{"compound": "PtAg3", "space_group": "Pm-3m", "system": "+3% uniaxial strain along [111]", "method": "r2SCAN meta-GGA", "remark": "doubtful: differences from other cells or methods may come from unequal k-meshes, smearings or other settings; without LO-TO splitting", "highest Γ-point phonon frequency [cm-1]": 177}
{"compound": "TaMoInC", "space_group": "P-6m2", "method": "PET-MAD-S 1.6 (machine-learned potential)", "remark": "without LO-TO splitting", "highest Γ-point phonon frequency [cm-1]": 630}
{"compound": "tetragonal scheelite BiVO4", "space_group": "No. 88", "experimental value": "BiVO4 (C2/c): highest zone-centre phonon 831 cm⁻¹ (295 K, Raman scattering)", "method": "CAM-B3LYP", "remark": "without LO-TO splitting", "highest Γ-point phonon frequency [cm-1]": 877}
{"compound": "wurtzite GaN", "space_group": "P63mc", "system": "+4.5% shear strain between [1-100] and [11-20]", "experimental value": "unstrained GaN (P63mc): highest zone-centre phonon 692 cm⁻¹ (300 K, inelastic x-ray scattering)", "method": "DFT-LDA", "remark": "without LO-TO splitting", "highest Γ-point phonon frequency [cm-1]": 697}
{"compound": "CaMnSi2O6", "space_group": "R-3", "method": "r2SCAN meta-GGA", "remark": "without LO-TO splitting", "highest Γ-point phonon frequency [cm-1]": 1084}
{"compound": "TaFe2Rh", "space_group": "No. 139", "system": "lattice fixed to that of CrFe2Rh", "method": "DFT (PBEsol)", "remark": "without LO-TO splitting", "highest Γ-point phonon frequency [cm-1]": 305}
{"compound": "wurtzite ZnO", "space_group": "P63mc", "system": "-0.5% uniaxial strain along [1-100]", "experimental value": "ZnO (P63mc): highest zone-centre phonon 552 cm⁻¹ (the silent B1 mode, at 10 K, by inelastic neutron scattering, on a single crystal)", "method": "r2SCAN meta-GGA", "remark": "without LO-TO splitting", "highest Γ-point phonon frequency [cm-1]": 546}
{"compound": "MnFe2Si", "space_group": "No. 225", "system": "[110]–[001] shear strain: +1.2%", "method": "DFT (PBEsol)", "remark": "without LO-TO splitting", "highest Γ-point phonon frequency [cm-1]": 360}